DFT results

Compound, Space group, Case, measured, Functional, Remark, Result
RbNaCdTe2, I-4m2, -, -, DFT (LDA), -, theoretical smallest valence-to-conduction band gap at the same k-point 0.893 eV
BiAlO3, R-3, -, -, DFT-HSE06, -, theoretical smallest valence-to-conduction band gap at the same k-point 4.624 eV
Na3ZnF6, R3, -, -, DFT-r2SCAN, -, mean atomic volume 12.7 Å^3/atom
HfMo5, P4/mmm, -, -, DFT-PBEsol, -, "near-Fermi-level density of states (DOS, window half-width ≈ 0.2 eV) 0.524 states/eV per atom; Hill-averaged shear modulus GH 108.3 GPa; aggregate Young's modulus Y (VRH) 282.2 GPa; elastic stiffness constant C11 433.4 GPa; elastic stiffness constant C12 147.2 GPa; elastic stiffness constant C13 149.6 GPa"
Mo3Al2GaSb3, Fmm2, -, -, SG4, -, mean atomic volume 16.8 Å^3/atom
BaSb2O6, P4/mmm, +2% biaxial strain in the (001) plane, "unstrained BaSb2O6 (P-31m): volume = 15.59 Å³/atom (294 K, diffraction)", DFT-HSE06, -, mean atomic volume 14.2 Å^3/atom
ordered InAl0.75Ga0.25O3, P-1, -, -, B3LYP, -, mean atomic volume 10.2 Å^3/atom
Cu2CaSnSSe3, Cm, -, -, TASK, -, me* 0.29 m_e
WCo3, I4/mmm, -, WCo3 (P63/mmc): volume = 11.69 Å³/atom (diffraction), DFT-r2SCAN, doubtful, mean atomic volume 11.5 Å^3/atom
Mo4S2Se5Te, P3m1, -, -, rVV10, -, theoretical band gap 0.00 eV
ordered W0.75Mo0.25, Pm-3n, -, -, DFT-PBEsol, -, electron-phonon coupling parameter 0.278; average distance an electron travels between collisions at 300 K 10.16 nm
ScInCdSe3, Cmcm, -, -, AM05, -, mean atomic volume 25.2 Å^3/atom
MgTiZn2, Fm-3m, -, -, DFT-HSE06, -, mean atomic volume 16.2 Å^3/atom
Rb2InScS4, P-3m1, -, -, DFT-PBEsol, without LO-TO splitting, ω_max(Γ) 339 cm⁻¹
Zr3S2Se2Te2, C2/m, -, -, r2SCAN+D3(BJ), -, crystallographic density Dx 5.129 g/cm³; avg. NN distance rNN 2.661 angstrom; unit cell dimension a 14.87 angstrom; lattice constant b 3.795 angstrom; unit-cell parameter c 8.976 angstrom; lattice parameter β (conventional cell) 106.3 deg
B2 MnPd, Pm-3m, +2.4% biaxial strain in the (001) plane, "unstrained MnPd (P4/mmm): ordered moment = 4.4 μB (for Mn, neutron diffraction)", DFT-PBEsol, not the ground state, "near-Fermi-level density of states (DOS, window half-width ≈ 0.2 eV) 0.471 states/eV per atom; spin polarization P close to the Fermi level -43.94 %; largest local spin magnetic moment μ_spin 3.975 μB; direction-averaged in-plane stress σip (positive for tension) 1.157 GPa"